First-principles data

compound  space group  method  remark  formation energy [eV per atom]  measured
C₁₈H₁₂  C2/c  DFT-LDA  doubtful: it includes the strain energy of another functional's geometry  0.00  formation enthalpy = 145 kJ/mol (298.15 K, combustion calorimetry)
Sc2AsSb  Imma  DFT (r2SCAN)  -  -1.33  -
BaCdBiF  P4/nmm  DFT (PBEsol)  -  -1.73  -
Ga₃Sn₅  Pmmm  PBEsol+D3(BJ)  doubtful: it includes the strain energy of another functional's geometry  -0.03  -
CaZnO₂  Pmmn  hybrid DFT (HSE06)  -  -2.19  -
Cs₃FeSe₄  I4/mmm  SCAN+rVV10  not the ground state; doubtful: it includes the strain energy of another functional's geometry  -0.80  -
CrV₂MoO₆  R3  DFT (PBEsol)  -  -2.11  -
BaMgAg2Al  C2  PET-OMAD-S (machine-learned potential)  -  -0.20  -